Calculated properties

| compound | space group | case | theory | remark | result | observed |
|---|---|---|---|---|---|---|
| tetragonal Cu3AsS4 | #121 | +3% uniaxial strain along [100], other dimensions held | HSE03 | doubtful | calculated energy band gap 0.92 eV | unstrained Cu3AsS4 (I-42m): band gap = 1.2 eV |
| monoclinic Fr3Cs2HBr4 | #12 | - | r2SCAN meta-GGA | - | highest zone-center phonon frequency of the computed cell 438.6 cm-1 | - |